PBEsol predicts that Pb2BaAs2O8 (P1) has a V/N of 15.3 Å3/atom.
PBE predicts that maslovite (BiPtTe) (+0.5% (001) biaxial strain) has a V/N of 26.0 Å3/atom.
r²SCAN predicts that GaP (R-3m) (+1% biaxial strain in the (11-20) plane) has a V/N of 20.7 Å3/atom. When unstrained GaP (F-43m) is measured, the volume is 20.24 Å³/atom (diffraction).
PET-OMat-S (machine-learned potential) gives TiSi7C8 (P3m1) (-4.5% (0001) biaxial strain) a V/N of 10.0 Å3/atom.
PET-OMat-S (machine-learned potential) predicts that MgGaInO4 (R3m) (+3% (0001) biaxial strain) has a V/N of 12.5 Å3/atom.
LDA gives TaNb3As2Bi2 (Pmm2) (under uniaxial strain of +4.5% in the [001] direction) a V/N of 20.0 Å3/atom.
PET-OMAD-S (machine-learned potential) gives Pt5La (P6/mmm) a V/N of 18.4 Å3/atom. In experiments on it, the volume is 18.42 Å³/atom (diffraction).
PET-OMat-S (machine-learned potential) gives AlCoRuTa (P4mm) a V/N of 14.1 Å3/atom.
PBEsol gives Pt2RhCu9 (P4/mmm) a V/N of 12.3 Å3/atom.
PBEsol gives ordered Ga0.25Al0.75Sb (Pmm2) (at 2 GPa) a V/N of 26.2 Å3/atom.
PBEsol gives Ni2PdPtGe4 (Pm) (under uniaxial strain of -2.25% in the [010] direction) a V/N of 14.5 Å3/atom.
PBE gives PtNi3Si4 (Pm) a V/N of 13.0 Å3/atom.
PBE predicts that trilayer nickelate La438 (+1% (100) biaxial strain) has a V/N of 14.0 Å3/atom. Measurements on unstrained La4Ni3O8 (I4/mmm) find a volume of 13.72 Å³/atom (diffraction).
LDA predicts that wurtzite aluminum antimonide has a V/N of 28.3 Å3/atom. In the lab, AlSb (F-43m) shows a volume of 28.86 Å³/atom (diffraction).
PET-MAD-S 1.6 (machine-learned potential) gives HfNbCN (R3m) a V/N of 11.6 Å3/atom.
PBEsol gives InGaAl2Sb4 (P1) (Cm order with 54% unlike pairs) a V/N of 30.4 Å3/atom.
PET-OMat-S (machine-learned potential) gives ordered PbSe0.5Te0.5 (C2/m) (ordered variant in C2/m) a V/N of 32.7 Å3/atom.
PBE predicts that rock-salt tin(II) telluride (Fm-3m) (at 6 GPa) has a V/N of 29.1 Å3/atom. Experimentally, SnTe (Fm-3m) at ambient pressure has a volume of 31.11 Å³/atom (diffraction).
PBE gives potassium hexafluoronickelate(IV) (Fm-3m) a V/N of 15.7 Å3/atom.
LDA predicts that nickel diantimonide (Pnnm) has a V/N of 20.3 Å3/atom. In experiments on it, the volume is 19.00 Å³/atom (diffraction).
PET-MAD-S 1.6 (machine-learned potential) gives SnAuLi2 (F-43m) a V/N of 17.0 Å3/atom. Experimentally, it has a volume of 16.68 Å³/atom (diffraction).
PBE gives Ni6CoPt (P4/mmm) a V/N of 11.6 Å3/atom.
r²SCAN gives ordered GaAs0.25Sb0.75 (Fmm2) a V/N of 27.2 Å3/atom.
LDA predicts that SnVTl4F12 (P-3m1) has a V/N of 14.9 Å3/atom.